First-principles data

crystal  symmetry  case  method  remark  result  lab value
MgGeO3  C2/m, no. 12  neutral V_O (next to 3 Ge and 1 Mg), 30-atom host supercell, chemical potentials taken from the elemental phases  DFT-LDA  doubtful: it includes the strain energy of another functional's geometry  formation energy 4.69 eV  -
CuBi  P63/mmc, no. 194  neutral V_Bi, 32-atom simulation cell, Bi-rich chemical potentials  DFT (r2SCAN)  doubtful  formation energy 0.93 eV  -
W5TaN6  P3m1, no. 156  O_N (site 1 of 6), 16.7% O doping  SCAN  -  density of states within about 0.4 eV of the Fermi level 0.647 states/eV per atom  -
L10 AuNi  -  (110)-oriented surface, 10.4 Å thin film  EAM (force field)  -  surface energy 1.31 J/m2  -
Ga2CO  P3m1  (11-20) surface, 5.0 Å film  PBE+D3  doubtful  work function 4.95 eV  -
NiPdGe2  Pmc21, no. 26  (010)-oriented surface, 18.0 Å thin film  DFT (PBE)  -  density of states within about 0.2 eV of the Fermi level 0.407 states/eV per atom  -
Co  Fm-3m  Zn substituting for Co, 1 in 27  DFT-LDA  -  density of states within about 0.4 eV of the Fermi level 1.237 states/eV per atom; spin polarisation near the Fermi level -42.27 %; net spin moment of the cell 39.53 μB; largest spin moment on one atom 1.570 μB  -
ZnCdSe2  P3m1, no. 156  (11-20)-oriented surface, 8.4 Å thin film  HSE06@PBE  -  theoretical band gap 2.51 eV  bulk ZnCdSe2 (alloy, F-43m): band gap 2.1 eV (experimental value quoted from Adachi's 2009 compilation)
Sc3InO6  R3, no. 146  -  DFT (r2SCAN)  -  volume 12.0 Å³/atom  -
GeSb2SeTe3  -  atomically thin sheet  DFT (PBE)  doubtful  electron affinity 4.94 eV  -
LaP3O9  C2221, no. 20  N_O (site 4 of 5), on 1 of 18 sublattice sites  DFT (r2SCAN)  -  net spin moment of the cell 1 μB  -
MnKCsH6  F-43m, no. 216  -  DFT (PBEsol)  -  largest spin moment on one atom 3.062 μB  -
CuAuPtCo  Pmm2, no. 25  (110)-oriented surface, 8.9 Å thin film  DFT (PBE)  -  density of states within about 0.2 eV of the Fermi level 0.830 states/eV per atom; largest spin moment on one atom 1.995 μB  -
rutile TiO2  P42/mnm, no. 136  (101)-oriented surface, 5.0 Å thin film  DFT-LDA  doubtful: it includes the strain energy of another functional's geometry  surface energy 1.24 J/m2  TiO2 (rutile, P42/mnm): mean surface energy 2.2 J/m² (surface enthalpy)
Pb4Hf2ZrSnO12  Amm2  -  DFT (PBEsol)  -  highest zone-centre vibration of the computed cell 810.8 cm⁻¹  -
TiScBi2O6  R3, no. 146  -  SevenNet-0 (machine-learned potential)  -  formation energy -2.25 eV/atom  -
In3YN4  Pm-3m, no. 221  Si_N (next to 4 In and 2 Y), on 1 of 16 sublattice sites  DFT (r2SCAN)  -  density of states within about 0.4 eV of the Fermi level 0.121 states/eV per atom  -
Si3C5  P-43m, no. 215  -  DFT (r2SCAN)  -  energy of mixing from C and Si in the Fd-3m structure 101.7 meV/atom  -
Cu2SrSb2  P4/nmm, no. 129  (100)-oriented surface, 9.1 Å thin film  PET-OMAD-S (machine-learned potential)  -  surface energy 0.63 J/m2  -
orthorhombic MgSiN2  -  neutral V_Mg, supercell size: 32 atoms  DFT (PBEsol)  -  net spin moment of the cell 2 μB; largest spin moment on one atom 0.466 μB  -
BaNbO3  R-3m  -  DFT (PBE)  -  volume 14.1 Å³/atom  BaNbO3 (Pm-3m): volume 13.18 Å³/atom (diffraction)
Ni2PtIrCo4Si8  Cm, no. 8  -  DFT (PBE)  -  volume 12.8 Å³/atom  -
InGaSb2  P3m1  (11-20) surface, 8.9 Å film  SevenNet-l3i5 (machine-learned potential)  -  surface energy 0.30 J/m2  -
Zn3HgTe4  P3m1, no. 156  neutral Hg_Zn (site 1 of 3), 32-atom host supercell, chemical potentials taken from the elemental phases  PET-OMat-S (machine-learned potential)  -  formation energy 0.68 eV  -
epsilon-Ti2N  P42/mnm, no. 136  -  DFT (PBE)  -  lattice constant a 4.954 Å; lattice constant c 3.034 Å  a = 4.945, c = 3.034 Å (database)
In3GaTe2Se2  C2  (100) surface, 8.2 Å film  hybrid DFT (HSE06)  -  theoretical smallest direct gap 1.482 eV  -
Pd  -  slab model of the (10-10) surface, ~9 Å thick, outermost Pd replaced by Ni  DFT (PBEsol)  -  work function 4.97 eV  -
zinc-blende CdSe  -  (110)-oriented surface, 4.3 Å thin film  PBE+D4  -  theoretical band gap 1.87 eV  bulk CdSe (zincblende, F-43m): band gap 1.7 eV (300 K)
Al2GaSb3  -  slab model of the (11-20) surface, thickness ≈ 9 Å, indexed as {110} in the underlying cubic cell, P substituted for the outermost Sb  HSE06@PBE  -  ionization potential 5.34 eV  -
Te2Se  C2  (100) surface, 10.8 Å film  HSE03  -  ionization potential 4.99 eV  -
Ca4P2O  I4/mmm  (100) surface, 9.0 Å film  r²SCAN+rVV10  -  electron affinity 2.04 eV  -
Pd3Ir  P21/m, no. 11  -  DFT-LDA  -  volume 14.0 Å³/atom  -